PdTeO3 in P21/m (+1% (001) biaxial strain) was studied in GW (G0W0@r²SCAN), where its calculated E_g^dir equals 2.242 eV.

tetradymite Bi2Te2S was studied in GW (G0W0@HSE06), where its calculated E_g^dir equals 0.813 eV. As measured, it has a band gap of 0.22 eV (polycrystal, from the Seebeck coefficient against temperature).

LaHSe2 in P21/m (using the LaHS2 cell parameters) was studied in HSE12s, where its calculated E_g^dir equals 2.328 eV.

Within DFT (PBEsol), Ca2SnS3 in P-3m1 is found to have a calculated E_g^dir of 1.540 eV.

TiPt2S2Se4 in P3m1 was studied in vdW-DF2 (remark: doubtful: the gap is so narrow that the bands may be crossed or inverted), where its calculated E_g^dir equals 0.111 eV.

In2Al2SbAs3 in P-4m2 (+1.5% uniaxial strain parallel to [001]) was studied in vdW-DF3-opt2 (remark: doubtful: the gap is so narrow that the bands may be crossed or inverted), where its calculated E_g^dir equals 0.039 eV.

Within GLLB-SC, SrSnS2 in R-3m is found to have a calculated E_g^dir of 2.433 eV.

Zn2ZrO4 in Pbam was studied in LAK, where its calculated E_g^dir equals 3.515 eV.

Li2Mg2InGaO6 in C2 was studied in TASK, where its calculated E_g^dir equals 5.073 eV.

Within PBEsol+D3(BJ), InAlPAs in R3m (+0.5% (0001) biaxial strain) is found to have a calculated E_g^dir of 1.261 eV.

Within r²SCAN+D4, Rb2Ca2SbBi in P4mm (+3% uniaxial deformation along [100], cell otherwise fixed) is found to have a calculated E_g^dir of 1.672 eV.

In3Al2P2As3 in R3m (using the In3Ga2P2As3 cell parameters) was studied in DFT (r2SCAN), where its calculated E_g^dir equals 1.085 eV.

PtSeSO8 in Cm (-0.8% (010) biaxial strain) was studied in r²SCAN+D3(BJ), where its calculated E_g^dir equals 2.392 eV.

Within DD-r²SCANH, Al3BNP3 in Cm (under an applied pressure of 4 GPa) is found to have a calculated E_g^dir of 1.152 eV.

Within SOGGA, Cs3NaS in Pm-3m is found to have a calculated E_g^dir of 0.585 eV.

Within HSE06+D3, AlSBr in C2/m is found to have a calculated E_g^dir of 4.404 eV.